Relaxed structures from a DFT study of In2O3 (Ia-3) with As on 3.12% of the In sites (9.5×10²⁰ cm⁻³); periodic array of neutral dopants, site beside 6 O, at the undoped r2SCAN lattice

They can include metastable forms, forms that only their symmetry keeps from distorting, and reference structures, such as a clean host or a free molecule. Many lattices were held, and may come from another functional.

A doped cell (1 As, 31 In and 48 O atoms), relaxed in r2SCAN on the undoped crystal's lattice:
80
Lattice="10.1568 0 0 0 10.1568 0 0 0 10.1568" pbc="T T T"
In 7.619 2.186 0.016
In 2.524 2.881 0.007
In 5.071 5.064 0.013
In 7.644 7.284 0.006
In 5.075 10.149 0.004
O 3.655 1.341 0.971
O 6.491 3.734 0.987
O 1.43 6.419 0.962
O 8.734 8.828 0.977
O 9.194 1.42 1.346
O 0.962 3.664 1.339
O 6.054 6.503 1.304
O 4.107 8.731 1.338
O 6.417 0.966 1.426
O 3.732 4.104 1.432
O 8.817 6.051 1.437
O 1.345 9.185 1.422
In 5.076 2.538 2.208
In 0.005 7.617 2.197
In 2.878 0 2.539
In 7.968 0 2.539
In 2.183 5.078 2.539
In 7.281 5.078 2.539
In 0.005 2.54 2.882
In 5.076 7.619 2.87
O 8.817 4.106 3.641
O 3.732 6.053 3.646
O 1.345 0.971 3.657
O 4.107 1.426 3.74
O 0.962 6.493 3.739
O 9.194 8.737 3.733
O 6.417 9.191 3.652
O 6.054 3.654 3.775
O 8.734 1.329 4.102
O 1.43 3.738 4.116
O 6.491 6.423 4.092
O 3.655 8.815 4.107
In 0.003 0 5.081
In 5.075 0.007 5.074
In 2.537 2.198 5.085
In 7.644 2.873 5.072
In 5.071 5.093 5.065
In 10.143 5.066 5.098
In 2.524 7.276 5.071
In 7.619 7.971 5.063
O 8.711 6.431 6.023
O 1.414 8.807 6.048
O 6.488 1.382 6.058
O 3.696 3.734 6.052
O 0.978 1.417 6.426
O 9.203 3.583 6.365
O 4.109 6.501 6.415
O 6.044 8.75 6.414
O 3.734 0.966 6.504
O 1.34 6.044 6.504
O 8.808 9.195 6.498
O 6.477 4.188 6.583
In 5.067 2.523 7.292
In 10.136 7.608 7.281
In 2.185 0 7.618
In 7.275 0 7.618
In 2.882 5.078 7.618
As 7.823 5.078 7.618
In 5.067 7.634 7.943
In 10.136 2.549 7.954
O 8.808 0.962 8.737
O 1.34 4.113 8.731
O 6.477 5.969 8.652
O 3.734 9.19 8.731
O 6.044 1.407 8.821
O 4.109 3.656 8.82
O 0.978 8.74 8.809
O 9.203 6.574 8.871
O 1.414 1.35 9.187
O 8.711 3.725 9.212
O 3.696 6.423 9.183
O 6.488 8.775 9.177
In 10.143 5.09 10.137
In 0.003 0 10.154
In 2.537 7.959 10.151

A doped cell (1 As, 31 In and 48 O atoms), relaxed in r2SCAN on the undoped crystal's lattice:
80
Lattice="10.1568 0 0 0 10.1568 0 0 0 10.1568" pbc="T T T"
As 0 0 0
In 5.078 0 0
In 7.619 2.192 0.002
In 2.539 2.88 0.003
In 0 5.078 0
In 5.078 5.078 0
O 8.757 8.835 0.946
O 3.658 1.341 0.968
O 6.504 3.737 0.97
O 1.423 6.428 0.969
O 9.211 1.4 1.322
O 0.968 3.658 1.341
O 6.047 6.504 1.34
O 4.099 8.734 1.342
O 6.428 0.969 1.423
O 3.735 4.108 1.423
O 8.815 6.058 1.423
O 1.322 9.211 1.4
In 5.08 2.54 2.196
In 0.002 7.619 2.192
In 2.88 0.003 2.539
In 2.196 5.08 2.54
In 7.275 5.081 2.539
In 7.965 10.154 2.538
In 0.003 2.539 2.88
In 5.076 7.618 2.882
O 1.341 0.968 3.658
O 4.108 1.423 3.735
O 6.048 3.656 3.736
O 8.816 4.11 3.653
O 3.736 6.048 3.656
O 0.97 6.504 3.737
O 9.188 8.734 3.729
O 6.419 9.187 3.653
O 8.734 1.342 4.099
O 1.423 3.735 4.108
O 6.501 6.421 4.109
O 3.653 8.816 4.11
In 0 0 5.078
In 5.078 0 5.078
In 2.54 2.196 5.08
In 7.618 2.882 5.076
In 0 5.078 5.078
In 5.078 5.078 5.078
In 2.539 7.275 5.081
In 7.617 7.961 5.077
O 6.504 1.34 6.047
O 3.656 3.736 6.048
O 8.733 6.422 6.049
O 1.423 8.815 6.058
O 0.969 1.423 6.428
O 9.187 3.653 6.419
O 4.109 6.501 6.421
O 6.049 8.733 6.422
O 3.737 0.97 6.504
O 6.421 4.109 6.501
O 1.34 6.047 6.504
O 8.816 9.189 6.499
In 5.081 2.539 7.275
In 10.154 7.618 7.277
In 2.192 0.002 7.619
In 2.882 5.076 7.618
In 7.961 5.077 7.617
In 7.277 10.154 7.618
In 10.154 2.538 7.965
In 5.077 7.617 7.961
O 1.342 4.099 8.734
O 6.422 6.049 8.733
O 3.729 9.188 8.734
O 8.835 0.946 8.757
O 6.058 1.423 8.815
O 4.11 3.653 8.816
O 9.189 6.499 8.816
O 0.946 8.757 8.835
O 1.4 1.322 9.211
O 8.734 3.729 9.188
O 3.653 6.419 9.187
O 6.499 8.816 9.189
In 7.618 7.277 10.154
In 2.538 7.965 10.154

A doped cell (1 As, 31 In and 48 O atoms), relaxed in r2SCAN on the undoped crystal's lattice:
80
Lattice="10.1568 0 0 0 10.1568 0 0 0 10.1568" pbc="T T T"
In 2.536 2.873 0.022
In 7.605 7.267 0.014
In 2.584 7.931 0
In 5.087 10.151 0
O 3.65 1.337 0.96
O 6.499 3.717 0.955
O 1.411 6.461 0.978
O 8.661 8.722 1.083
O 0.986 3.669 1.344
O 6.024 6.485 1.342
O 1.311 9.298 1.275
O 6.409 0.952 1.421
O 9.155 1.48 1.377
O 3.737 4.107 1.427
O 8.814 5.987 1.418
O 4.079 8.732 1.353
In 5.094 2.532 2.185
In 10.102 7.595 2.198
In 2.879 0.021 2.535
In 7.99 0.012 2.526
In 2.2 5.084 2.542
In 7.264 5.06 2.532
In 10.142 2.551 2.885
In 5.087 7.621 2.886
O 1.343 0.959 3.663
O 4.107 1.429 3.725
O 6.043 3.653 3.736
O 8.807 4.119 3.669
O 3.735 6.054 3.659
O 0.971 6.511 3.732
O 6.431 9.192 3.65
O 9.227 8.741 3.772
O 8.744 1.341 4.146
O 1.418 3.738 4.109
O 6.505 6.422 4.106
O 3.641 8.824 4.103
In 0.001 0.011 5.105
In 5.09 0.006 5.059
In 2.545 2.203 5.07
In 7.617 2.887 5.082
In 5.084 5.081 5.076
In 10.151 5.088 5.075
In 2.541 7.275 5.083
In 7.624 7.97 5.07
O 6.487 1.351 6.035
O 3.658 3.737 6.043
O 8.728 6.427 6.05
O 1.43 8.807 6.087
O 9.189 3.675 6.41
O 4.106 6.498 6.42
O 6.048 8.737 6.41
O 3.751 0.972 6.488
O 1.006 1.427 6.459
O 6.419 4.118 6.505
O 1.336 6.048 6.516
O 8.82 9.183 6.516
In 5.087 2.542 7.275
In 10.138 7.622 7.275
In 7.266 0.012 7.609
In 2.877 5.057 7.611
In 7.964 5.086 7.619
In 2.239 10.152 7.589
In 10.118 2.545 7.946
In 5.094 7.608 7.948
O 8.77 1.067 8.619
O 1.346 4.036 8.732
O 6.423 6.046 8.737
O 3.732 9.166 8.731
O 6.02 1.417 8.82
O 4.093 3.639 8.815
O 9.209 6.521 8.824
O 0.961 8.789 8.859
O 8.728 3.77 9.19
O 3.655 6.395 9.176
O 6.497 8.81 9.18
O 1.38 1.211 9.292
In 7.646 2.173 10.147
As 0.177 10.09 10.083
In 0 5.067 10.156
In 5.084 5.055 10.151

A doped cell at another concentration (In15AsO24), relaxed in r2SCAN on the undoped crystal's lattice:
{"group": "C2", "cell": {"a": 14.364, "b": 10.157, "c": 10.157, "beta": 135.0}, "sites": [["As", "2a", 0, 0.9817, 0], ["In", "2a", 0, 0.4653, 0], ["In", "2b", 0, 0.035, 0.5], ["In", "2b", 0, 0.5343, 0.5], ["In", "4c", 0.0316, 0.2507, 0.7795], ["In", "4c", 0.0319, 0.7526, 0.2806], ["In", "4c", 0.2474, 0.752, 0.2453], ["In", "4c", 0.2482, 0.7504, 0.7467], ["In", "4c", 0.2485, 0.4974, 0.9662], ["In", "4c", 0.2489, 0.5014, 0.464], ["O", "4c", 0.1013, 0.1118, 0.0138], ["O", "4c", 0.1079, 0.382, 0.7033], ["O", "4c", 0.1091, 0.6184, 0.2036], ["O", "4c", 0.1093, 0.8833, 0.5143], ["O", "4c", 0.118, 0.3445, 0.2578], ["O", "4c", 0.1191, 0.1556, 0.4817], ["O", "4c", 0.1213, 0.6526, 0.7606], ["O", "4c", 0.1251, 0.8434, 0.9758], ["O", "4c", 0.1526, 0.6121, 0.5191], ["O", "4c", 0.153, 0.3856, 0.022], ["O", "4c", 0.154, 0.1105, 0.7901], ["O", "4c", 0.1576, 0.8921, 0.2915]]}

A doped cell at another concentration (In15AsO24), relaxed in r2SCAN on the undoped crystal's lattice:
{"group": "R-3", "cell": {"a": 14.364, "c": 8.796}, "sites": [["As", "3a", 0, 0, 0], ["In", "9e", 0, 0.5, 0], ["In", "18f", 0.0117, 0.7729, 0.0224], ["In", "18f", 0.072, 0.1777, 0.6444], ["O", "18f", 0.0002, 0.2721, 0.7364], ["O", "18f", 0.0099, 0.4825, 0.7545], ["O", "18f", 0.0637, 0.1642, 0.3917], ["O", "18f", 0.0722, 0.9202, 0.8833]]}

A doped cell at another concentration (1 As, 15 In and 24 O atoms), relaxed in r2SCAN on the undoped crystal's lattice:
40
Lattice="-5.0784 5.0784 5.0784 5.0784 -5.0784 5.0784 5.0784 5.0784 -5.0784" pbc="T T T"
In 2.872 5.046 -2.528
O 6.047 1.407 -1.367
O 4.105 3.633 -1.346
O 3.67 6.415 -1.038
O 1.382 1.317 -0.937
As 10.076 0.038 0.042
In 7.594 2.201 -0.045
In 2.541 2.855 -0.001
In 5.078 5.068 -0.018
O 3.682 1.325 0.959
O 1.44 6.412 0.957
O -0.838 1.308 1.241
O 0.965 3.64 1.332
O 1.312 -0.95 1.409
O 6.477 0.96 1.387
O 3.739 4.1 1.414
O -1.345 6.049 1.42
In 5.098 2.517 2.177
In 0.007 7.613 2.179
In 2.881 -0.012 2.525
In 2.204 5.064 2.527
In 5.081 -2.551 2.878
In 0.033 2.526 2.872
O 1.35 0.963 3.649
O 6.172 3.537 3.64
O -1.292 4.109 3.63
O 6.413 -0.987 3.655
O 4.108 1.408 3.725
O 3.73 6.044 3.683
O 3.667 -1.354 4.1
O 1.453 3.724 4.102
In -2.538 2.88 5.048
In 5.079 -0.001 5.073
In 2.547 2.181 5.076
In 0.018 5.057 5.065
O 1.424 -1.343 5.99
O 3.643 3.754 6.056
O 0.967 1.404 6.424
O -0.977 3.636 6.405
In 2.189 -0.029 7.621

A doped cell at another concentration (1 As, 15 In and 24 O atoms), relaxed in r2SCAN on the undoped crystal's lattice:
40
Lattice="-5.0784 5.0784 5.0784 5.0784 -5.0784 5.0784 5.0784 5.0784 -5.0784" pbc="T T T"
In 2.894 5.081 -2.53
O 6.064 1.383 -1.344
O 4.093 3.687 -1.349
O 1.404 1.349 -0.967
O 3.707 6.413 -0.982
In 0.009 0.014 0.01
In 5.068 -0.02 0.026
In 7.584 2.19 0.008
In 2.53 2.901 -0.008
In 5.068 5.054 0.041
O 3.834 1.505 0.767
O 1.426 6.443 0.965
O -0.946 1.446 1.331
O 0.94 3.685 1.314
O 6.454 0.94 1.438
O -1.332 6.033 1.446
O 3.725 4.152 1.461
O 1.391 -0.978 1.612
In 5.058 2.516 2.209
In -0.014 7.587 2.24
In 2.192 5.092 2.543
As 2.709 -0.046 2.629
In 5.067 -2.542 2.838
In 0 2.557 2.87
O 6.363 -0.976 3.647
O -1.335 4.098 3.642
O 1.407 0.825 3.659
O 3.738 6.103 3.674
O 4.142 1.523 3.824
O 6.067 3.666 3.798
O 3.42 -1.231 3.972
O 1.432 3.68 4.085
In 5.072 0.048 5.049
In 2.571 2.208 5.107
In -2.508 2.865 5.084
O 1.418 -1.364 6.091
O 3.699 3.753 6.064
O -0.926 3.55 6.339
O 1.009 1.402 6.406
In 2.2 -0.009 7.64

A doped cell (1 As, 31 In and 48 O atoms), relaxed in r2SCAN on the undoped crystal's lattice:
80
Lattice="10.1568 0 0 0 10.1568 0 0 0 10.1568" pbc="T T T"
In 7.578 2.203 -0.001
In 2.498 2.866 0.019
In 5.049 5.051 0.05
In 7.64 7.28 0.028
In 5.069 10.132 0.015
O 1.44 6.428 0.947
O 3.646 1.333 0.976
O 6.488 3.724 1.019
O 8.735 8.844 0.962
O 9.176 1.465 1.309
O 0.926 3.686 1.312
O 6.055 6.494 1.337
O 4.106 8.714 1.343
O 6.407 0.961 1.425
O 8.823 6.049 1.441
O 1.343 9.199 1.402
O 3.717 4.084 1.451
In 5.076 2.528 2.229
In 0.017 7.631 2.194
In 7.97 0.018 2.527
In 2.188 5.091 2.537
In 2.879 10.145 2.54
In 7.285 5.082 2.569
In 10.153 2.552 2.874
In 5.081 7.607 2.891
O 1.348 0.984 3.634
O 8.816 4.102 3.644
O 6.427 9.186 3.645
O 4.113 1.412 3.745
O 3.754 6.033 3.664
O 1.006 6.508 3.71
O 9.212 8.783 3.694
O 6.058 3.644 3.811
O 8.738 1.34 4.089
O 1.437 3.741 4.095
O 6.5 6.413 4.127
O 3.663 8.807 4.11
In 7.649 7.993 5.046
In 0.016 0.003 5.064
In 2.546 2.201 5.069
In 7.65 2.861 5.098
In 0.003 5.08 5.082
In 5.09 5.078 5.099
In 2.543 7.262 5.08
In 5.086 10.148 5.079
O 8.916 6.58 5.838
O 1.433 8.809 6.033
O 6.488 1.355 6.057
O 3.692 3.724 6.062
O 9.219 3.585 6.347
O 0.999 1.415 6.403
O 4.142 6.483 6.434
O 6.061 8.73 6.418
O 3.737 0.952 6.498
O 1.388 6.029 6.51
O 8.821 9.254 6.505
O 6.463 4.086 6.701
In 5.046 2.495 7.31
In 10.141 7.607 7.253
In 7.277 0.001 7.616
In 2.883 5.062 7.632
In 2.191 10.145 7.603
As 7.786 5.038 7.704
In 10.144 2.544 7.901
In 5.083 7.617 7.952
O 8.799 1.039 8.734
O 1.275 4.102 8.728
O 3.74 9.18 8.727
O 6.029 1.382 8.83
O 4.067 3.635 8.843
O 6.471 5.896 8.752
O 0.972 8.75 8.793
O 9.208 6.601 8.883
O 8.483 3.86 9.041
O 1.405 1.352 9.166
O 3.697 6.414 9.19
O 6.492 8.758 9.178
In 10.151 0.013 10.138
In 10.145 5.134 10.12
In 2.535 7.966 10.138
